First-principles data

Formula & Space group & Functional & V/N [A^3/atom] & experiment \\
\hline
Ni$_{2}$GeSi & #26 & GGA-PBEsol & 12.5 & - \\
TiO$_{2}$ & #152 & PET-OMat-S (machine-learned potential) & 20.2 & TiO2 (P42/mnm): volume = 10.38 Å³/atom (diffraction) \\
ilmenite-type NbNaO$_{3}$ & #148 & SevenNet-l3i5 (machine-learned potential) & 13.5 & volume = 12.83 Å³/atom (diffraction) \\
NbHf$_{2}$TiO$_{8}$ & #12 & GGA-PBE & 12.1 & - \\
LiAg2Cd & Fm-3m & GGA-PBE & 18.0 & - \\
Sn$_{3}$Si & #8 & SevenNet-l3i5 (machine-learned potential) & 31.8 & - \\
tetragonal scheelite VBiO$_{4}$ & - & GGA-PBEsol & 12.6 & VBiO4 (Pbcn): volume = 13.51 Å³/atom (diffraction) \\
SnNbTi$_{2}$Sr$_{4}$O$_{12}$ & #139 & MACE-MPA-0 (machine-learned potential) & 13.0 & - \\